Computed values

Calculations on TiV2Ru (space group F-43m) with PBEsol yield a density of states within about 0.2 eV of the Fermi level of 1.124 states/eV per atom, a mean Fermi velocity of 3.847 10⁵ m/s, a shear modulus (Hill average) of 65.98 GPa, a Young's modulus (Hill average) of 179.5 GPa, an elastic constant C11 of 345.9 GPa and an elastic constant C12 of 148.8 GPa.

Measurements on WO3 (orthorhombic, Pbcn) at ambient pressure find a density of 7160 kg/m³, or 7.16 g/cm³ (298 K). With HSE06, we obtain for beta-tungsten trioxide (space group #60) (under 3 GPa) a lattice constant a of 7.351 Å, a lattice constant b of 7.644 Å, a lattice constant c of 7.433 Å, a density of 7.374 g/cm³ and a change in volume of -5.445 %.

Calculations on Zr2MoAg (space group P4/mmm) with HSE06 yield a theoretical band gap of 0.0 eV.

With r2SCAN+SOC, we obtain for monoclinic CaLaN4 (space group #5) a volume of 14 Å³ per atom.

Calculations on tetragonal Y2SiTe (space group #141) with LAK yield a density of states within about 0.2 eV of the Fermi level of 0.105 states/eV per atom.

With AM05, we obtain for orthorhombic TaW3Si8 (space group #47) an energy of formation of -0.5 eV per atom.

Calculations on monoclinic Na2CdGeSe3S (space group #8) with PBEsol yield a static permittivity of 14.

With PBEsol+D3(BJ), we obtain for tetragonal BaAuIn3 (space group #107) (+1% (110) biaxial strain) a density of states within about 0.2 eV of the Fermi level of 0.412 states/eV per atom.

In the lab, unstrained NaNiO2 (monoclinic Jahn-Teller distorted layered structure, C2/m) shows an ordered moment of 1 μB (powder, for Ni, neutron diffraction). Calculations on monoclinic sodium nickel oxide (space group #14) (applied [100]–[010] shear of +3%) with vdW-DF-C09 yield a density of states within about 0.2 eV of the Fermi level of 0.221 states/eV per atom, a spin polarisation near the Fermi level of 92.34 % and a largest spin moment on one atom of 0.711 μB.

Calculations on monoclinic ZrTiTa4Mo6 (space group #12) (under 5 GPa) with r2SCAN yield a longest distance from Ta to its first shell of neighbours of 2.783 Å and a change in volume of -2.266 %.

Calculations on tetragonal CaTi2Pt2 (space group #139) with PBEsol yield a theoretical band gap of 0.0 eV.

With PBEsol, we obtain for orthorhombic Sc2Zr2Si3GeAs4 (space group #42) a volume of 18 Å³ per atom.

With r2SCAN, we obtain for rhombohedral ordered Mg0.4Zn0.6Se (space group #160) a mean electron mass of 0.16 electron masses.

Calculations on monoclinic BaSr2MgTe4 (space group #10) with PBEsol (remark: without LO-TO splitting) yield a top optical phonon of 173 cm⁻¹.

With PBEsol, we obtain for tetragonal platinum(II) sulfide (-0.8% (110) biaxial strain) an energy relative to the unstrained cell of 1.082 meV/atom and a mean in-plane stress, positive in tension of -1.137 GPa.

With r2SCAN, we obtain for triclinic NaLiH2Se2 (space group #1) a volume of 21 Å³ per atom.

Calculations on hexagonal MoNi3 (space group #194) with BEEF-vdW (remark: without LO-TO splitting) yield a top optical phonon of 258 cm⁻¹.

Calculations on Sc6BiSb3Te2 (space group C2) with HSE06 yield a volume of 25 Å³ per atom.

As measured, Zn2SiO4 (willemite, R-3) has a band gap of 5.4 eV. With PBE0, we obtain for orthorhombic zinc silicate (space group #65) a theoretical smallest direct gap of 4.550 eV.

Measurements on unstrained Ti2Ni (Fd-3m) find a volume of 14.94 Å³/atom (diffraction). Calculations on tetragonal Ti2Ni (space group #139) (+1.2% (001) biaxial strain) with PBEsol yield a volume of 14 Å³ per atom.

Calculations on orthorhombic Sr2MgP2 (space group #36) with PBEsol yield a transverse speed of sound in a polycrystal of 2.999 km/s and an elastic Debye temperature of 333.6 K.

Calculations on rhombohedral ScAs3Se6 (space group #160) with LDA yield a theoretical band gap of 0.5 eV.

Calculations on Hf4W (space group I4/m) with r2SCAN yield a volume of 21 Å³ per atom.

With MS1, we obtain for rhombohedral NbZrCN (space group #160) a density of states within about 0.2 eV of the Fermi level of 0.326 states/eV per atom and a mean Fermi velocity of 6.792 10⁵ m/s.

With HSE06, we obtain for cubic Mg4SnGeO8 (space group #216) a volume of 11 Å³ per atom.

With PET-OMat-S (machine-learned potential), we obtain for orthorhombic MnAlSn (space group #62) (-1.6% (001) biaxial strain) a volume of 16 Å³ per atom.

Calculations on La2PtPdP2 (space group P-6m2) (-2% biaxial strain in the (0001) plane) with PET-OMat-S (machine-learned potential) (remark: without LO-TO splitting) yield a top optical phonon of 289 cm⁻¹.

With PBEsol, we obtain for orthorhombic RhNiAg4 (space group #47) (keeping the RhPdAg4 lattice) a lowest optical phonon at the zone centre (negative if imaginary) of 52.43 cm⁻¹.

Calculations on monoclinic Li2ThSnSe4 (space group #10) with PBEsol yield an energy of formation of -1.2 eV per atom.

Calculations on CTe2 (space group Ibam) with M06-SX yield a theoretical band gap of 0.8 eV.

With HSE03, we obtain for trigonal Rb2YScS4 (space group #164) a theoretical band gap of 2.8 eV.

Calculations on tetragonal CsRbInGaO4 (space group #82) with optB88-vdW yield a theoretical band gap of 2.1 eV.